DFT results

hexagonal Zr2PbN in P6_3/mmc by phonons alone in r²SCAN, at 300 K → r2SCAN electron mean free path at 300 K 6.2 nm
orthorhombic TiTaSi in Fddd by G0W0 from r²SCAN → hot-electron lifetime at 2 eV (G0W0) 5.0 fs, λ_IMFP of electrons at an energy of 2 eV (G0W0) 1.2 nm, λ_IMFP of electrons at an energy of 5 eV (G0W0) 0.3 nm, G0W0 hole lifetime at 2 eV 5.4 fs, hole λ_inel (2 eV, G₀W₀) 1.2 nm
tetragonal Nb4NiSi in P4/mcc by r²SCAN → width of the energy window where the principal components of Re ε differ in sign 0.00 eV, C* value in CIELAB colour space 5, L* value 82, a* (+ red, − green) -2, CIE b* 5, minimum plasma frequency over polarization directions 2.26 eV
tetragonal Sc2O in I4_1/amd by r²SCAN+rVV10 → net magnetic moment μ 0.0 μB/atom
tetragonal ZnBeTe2 in P-4m2 by r²SCAN → density 5.35 g/cm3, E_compound − E_competing phases 19 meV/atom, cohesive energy per atom 2.95 eV per atom
Cd3BeTe4 in P-43m by HSEsol → average volume per atom 31 Å³ per atom
TaRu2 in Pnma, (210) surface by r²SCAN+rVV10 → vacuum work function 4.7 eV
cubic LiBi in Fm-3m by r²SCAN+rVV10 → average volume per atom 23 Å³ per atom
Pd3CdH in Pm-3m, (221) surface by r²SCAN → vacuum work function 4.7 eV
hexagonal Ti4SiN3 in P6_3/mmc by r²SCAN → net magnetic moment μ 0.0 μB/atom
orthorhombic Bi2GeO5 in Cmc2_1 by Boltzmann equation in r²SCAN → r2SCAN BTE coherent share of κ_lat at 300 K 26.08 %, κ_L,max/κ_L,min (r2SCAN, 300 K) 1.74, minimum over directions of the r2SCAN lattice thermal conductivity (LTC) at 300 K 1.10 W/(m·K), mean relative phonon linewidth at 300 K (r2SCAN) 4.7 %, Tr(κ_L)/3 at 300 K from DFT (r2SCAN) and the Boltzmann transport equation 1.50 W/(m·K)
hexagonal YZn5 in P6/mmm by r²SCAN → average volume per atom 17 Å³ per atom; vs experiment: volume 17.00 Å³/atom (diffraction)
HgGa4As4S in R3m by HSE06 → phonon thermal conductivity in the direction of highest conductivity at 300 K from HSE06 Boltzmann transport calculations 9.13 W/(m·K)
orthorhombic Pr2Tb3Ga4 in Pnma, wavelength: 633, thickness: 10 by r²SCAN+rVV10 → minimum plasma frequency over polarization directions 1.00 eV, ratio of the second-largest to the largest principal plasma energy 0.81, R(633 nm) 54 %, localised surface plasmon Q factor (−ε_1/ε_2) for 633 nm light 0.32, L* value 73, a* (+ red, − green) 5
orthorhombic Ba6NiAg2 in Amm2 by r²SCAN+rVV10 → density 5.26 g/cm3, E_compound − E_competing phases 95 meV/atom, cohesive energy per atom 2.75 eV per atom, N(E_F) 0.83 per eV per atom
CuCd2InS4 in I-42m by PBEsol → density 4.87 g/cm3, E_compound − E_competing phases 10 meV/atom
orthorhombic Mg2InSbN4 in Pmn2_1 by r²SCAN's bands fitted to HSE06's (with spin-orbit coupling) → band gap used in the calculation (HSE06 with spin-orbit coupling) 2.25 eV
Ba2GeSi3O10 in P21 by r²SCAN → net magnetic moment μ 0.0 μB/atom
zincospiroffite (Zn2Te3O8) by r²SCAN, on the structure from r²SCAN → ε_∞ (r2SCAN) 4.06
monoclinic Ag2Au8In in C2/m by phonons alone in r²SCAN, at 300 K → r2SCAN electron mean free path at 300 K 17.1 nm
Sc3SiSe2 in Immm, spin-orbit: if heavy by isotropic Eliashberg theory in r²SCAN → isotropic Eliashberg T_c (r2SCAN, SOC-corrected where applicable) 0.0 K
tetragonal SrZn2Ge2 in I4/mmm by r²SCAN → density 5.96 g/cm3, E_compound − E_competing phases -14 meV/atom, cohesive energy per atom 2.92 eV per atom, N(E_F) 0.17 per eV per atom
rhombohedral Mo3Se3Br in R-3, temperature: 300 by PBEsol → four-phonon scattering fraction for heat-carrying phonons at 300 K (BTE, PBEsol) 2.3 %, MFP above which phonons contribute half of κ_L at 300 K from the Boltzmann transport equation with PBEsol 70.7 nm
zinc-blende AlAs in F-43m by PBEsol → net magnetic moment μ 0.0 μB/atom
orthorhombic Li6Fe2O7 in P2_12_12 by r²SCAN+U → heat of formation -1.8 eV per atom
Hf4BN3 in R-3m, spin-orbit: if heavy by the Boltzmann equation for a metal (r²SCAN, scaled by Ziman's formula, with PBEsol's spin-orbit correction) → ρ_ph(77 K) from Ziman's formula (r2SCAN, with any SOC correction) 4.08 μΩ cm
(210) orthorhombic NiIrSi surface in Pnma, NSP calculation by r²SCAN → vacuum work function 5.1 eV
cubic ordered Mg0.75Zn0.25O in Pm-3m by DD-r²SCANH with spin-orbit coupling → DD-r2SCANH minimum direct gap minus fundamental gap 1.09 eV
aragonite-type lanthanum borate by r²SCAN → density 5.30 g/cm3, E_compound − E_competing phases -74 meV/atom, cohesive energy per atom 7.05 eV per atom; vs experiment: LaBO3 (high-temperature monoclinic, P21/m): density 5.12 g/cm³ (X-ray density)
trigonal Y2AsBr2 in P-3m1 by r²SCAN → density 4.71 g/cm3, E_compound − E_competing phases -68 meV/atom, cohesive energy per atom 4.73 eV per atom, N(E_F) 0.26 per eV per atom
hexagonal SrMg2Zn3 in P6/mmm, spin-orbit: if heavy by anisotropic Eliashberg theory in r²SCAN → anisotropic Eliashberg Tc with the r2SCAN functional (incl. SOC correction, if any) 2.1 K
tetragonal rutile tin dioxide, temperature: 600, doping: 21 by r²SCAN with spin-orbit coupling → peak thermoelectric power factor (PF) for electrons at 600 K with a constant relaxation time of 10 fs 5.4 μW/(cm K²), doping-optimised n-type power factor along the most favourable axis at 600 K for a 10 fs scattering time 6.1 μW/(cm K²), conductivity effective mass m*_c at 600 K for a hole concentration of 10²¹ cm⁻³ 2.17 m0, p-type PF_max (600 K, τ = 10 fs) 13.5 μW/(cm K²), p-type PF_max (best axis, 600 K, τ = 10 fs) 14.3 μW/(cm K²)